First-principles data

LaRu2B2 in Fddd was studied in HISS, where its volume per atom equals 14.8 Å^3/atom.

Within PET-OMAD-S (machine-learned potential), Al6P5As in C222 is found to have a G_VRH of 41.35 GPa, a Hill Young's modulus E_H of 105.8 GPa, a Hill-averaged Poisson ratio of 0.279, a calculated Vickers hardness (empirical relation) of 6.245 GPa, an aggregate compressional wave velocity V_P of 7.204 km/s and a v_t (polycrystal) of 3.988 km/s.

Within WC, V2MoCr in F-43m (+3% biaxial strain in the (001) plane) is found to have a density of states within about 0.2 eV of the Fermi energy of 0.928 states/eV per atom and a mean carrier speed at the Fermi energy of 4.630 10⁵ m/s.

Ag2CdTiSe2Te2 in Fmm2 was studied in r2SCAN, where its average electron effective mass equals 0.90 m_0.

NbAgCo4 in F-43m (on the lattice of NbAgCu4) was studied in optPBE-vdW, where its density of states within about 0.2 eV of the Fermi energy equals 1.519 states/eV per atom, its electron spin polarization in an energy window around E_F equals -64.02 % and its maximum site-projected spin moment equals 1.274 Bohr magnetons.

PtRh5 in P-62m was studied in PBEsol, where its elastic constant C33 equals 461.9 GPa, its elastic constant C44 equals 79.76 GPa, its unscreened plasma energy averaged over polarisation directions equals 7.684 eV, its Drude ħω_p (ab-plane component) equals 7.186 eV, its ħω_p,c equals 8.593 eV and its orientation-averaged ρλ product equals 3.826 10⁻¹⁶ Ω m².

Within HSE06, Mg2RuInGa2 in C2/m is found to have a formation enthalpy of -0.24 eV atom⁻¹.

Within HSE06+D3(BJ), Hf3S3Se2Te in R3 (remark: without LO-TO splitting) is found to have an ω_max(Γ) of 310 cm-1.

CSi4 in Imma was studied in GFN1-xTB (tight binding), where its volume per atom equals 17.6 Å^3/atom.

Within r²SCAN+rVV10, TiV2Mo in Fm-3m is found to have a volume per atom of 14.6 Å^3/atom.

CdBe5S4Te2 in P3m1 was studied in PBEsol, where its formation enthalpy equals -0.66 eV atom⁻¹.

Within r2SCAN, Zr2ZnAl3 in P63/mmc is found to have a ρ_ab (phonon-limited, 300 K) of 33.60 μΩ-cm, a phonon-limited resistivity along the c axis at 300 K of 21.97 μΩ-cm, an e-ph coupling constant of 0.172 and an average distance an electron travels between collisions at 300 K of 8.804 nm.

Ag2AuTlTiS4 in P-42m was studied in r2SCAN, where its average high-frequency dielectric constant equals 6.326 and its static refractive index n(0) averaged over directions equals 2.515.

AgMg2Ga in R3m was studied in PET-MAD-S 1.6 (machine-learned potential), where its elastic constant C44 equals 26.46 GPa, its Hill-averaged Poisson ratio equals 0.321, its aggregate compressional wave velocity V_P equals 4.131 km/s, its v_t (polycrystal) equals 2.123 km/s and its Debye temperature Θ_D from the average sound velocity equals 266.1 K.

Within MACE-MPA-0 (machine-learned potential), Mg2Y3Sc in P4/mmm is found to have a formation enthalpy of -0.05 eV atom⁻¹.

Y3GaAlN5 in R3m was studied in PET-OMat-S (machine-learned potential), where its volume per atom equals 15.5 Å^3/atom.

Within r2SCAN, WMo5C6 in P-6m2 is found to have an electron-phonon resistivity at 300 K of 9.4 μΩ-cm.

Within PBEsol, Mg2As2O7 in C2/m (at a pressure of 15 GPa) is found to have a lowest optical phonon frequency at Γ (imaginary shown as negative) of -132.3 cm-1.

Within r²SCAN+SOC, La3Zn3SiGe2 in R32 is found to have a calculated electronic band gap of 0.00 eV.

AgRhS2 in R-3m was studied in PBEsol, where its elastic constant C13 equals 82.70 GPa, its elastic constant C33 equals 264.2 GPa, its elastic constant C44 equals 10.15 GPa and its Hill-averaged Poisson ratio equals 0.387.

Within r2SCAN, VCrNi10 in C2/m (remark: doubtful) is found to have a net spin moment of 0.48 μ_B/atom.

Within LDA, pyrite-type MgTe2 in Pa-3 is found to have a volume per atom of 27.8 Å^3/atom. Measurements on it find a volume of 28.89 Å³/atom (diffraction).

Within HSE06, Ni2BiPO7 in Cm (on the lattice of Ni2VPO7) (remark: without LO-TO splitting) is found to have an ω_max(Γ) of 1204 cm-1.

Ti4ZnInN2 in P-6m2 (-3% uniaxial strain along [1-100], other dimensions held) was studied in PBEsol, where its lowest optical phonon frequency at Γ (imaginary shown as negative) equals 80.86 cm-1.